Calculated properties

r2SCAN run on cubic Au3 Si1 [#221] finished: volume = 17 Å³/atom
PBEsol run on rhombohedral N1 P1 Ti2 [#160] (remark: without LO-TO splitting) finished: highest optical phonon frequency at Γ = 560 cm⁻¹
vdW-DF-cx run on cubic Cd1 Hg3 Se4 [#221] finished: D(E) averaged from about 0.4 eV below to about 0.4 eV above EF = 0.372 states/eV per atom, highest Gamma-point phonon wavenumber of the calculated cell = 171.2 cm⁻¹
optB88-vdW run on Cu2InAlTe4 [I-4] finished: volume = 30 Å³/atom
HSE06 run on monoclinic Ag1 Pt3 [#12] finished: volume = 16 Å³/atom [experiment: Ag1 Pt3 (Pm-3m): volume = 14.83 Å³/atom (diffraction)]
OFR2 run on orthorhombic Br1 F3 Li2 Pd1 [#38] finished: D(E) averaged from about 0.2 eV below to about 0.2 eV above EF = 0.425 states/eV per atom
PBEsol run on tetragonal Ca1 Cs2 I4 [#139] finished: orientationally averaged effective hole mass (harmonic average) = 1.641 m0, G_VRH = 5.10 GPa, polycrystalline Young's modulus (Hill) = 13.49 GPa, C11 = 28.69 GPa, C12 = 3.21 GPa
GFN1-xTB (tight binding) run on Ga6PAs4Sb [P3m1] (remark: without LO-TO splitting) finished: highest optical phonon frequency at Γ = 302 cm⁻¹
PET-MAD-S 1.6 (machine-learned potential) run on tetragonal Ag1 Mg1 Sn1 [#107] finished: bulk modulus B = 57 GPa
PBEsol run on hexagonal Ag2 Rb2 Se1 Te1 [#187] finished: lowest zone-center optical phonon frequency (negative if imaginary) = 38.46 cm⁻¹
HSE06 run on orthorhombic C2 Nb2 Zr1 [#71] (remark: without LO-TO splitting) finished: highest optical phonon frequency at Γ = 637 cm⁻¹
PBEsol run on monoclinic Ga1 I5 Na4 [#12] finished: volume = 33 Å³/atom
r2SCANh run on Ga3As2Sb [P3m1], on the lattice of Al3As2Sb finished: theoretical minimum direct band gap = 0.337 eV
PBEsol run on rhombohedral As4 Ga1 P1 Sb4 [#160] finished: formation energy = 0.1 eV per atom
LDA run on KNaZn2P2 [P-3m1] finished: theoretical minimum direct band gap = 0.872 eV
r2SCAN run on trigonal O1 Zn1 [#156] (remark: without LO-TO splitting) finished: highest optical phonon frequency at Γ = 560 cm⁻¹ [experiment: O1 Zn1 (P63mc): highest zone-centre phonon = 552 cm⁻¹ (the silent B1 mode, at 10 K, by inelastic neutron scattering, on a single crystal)]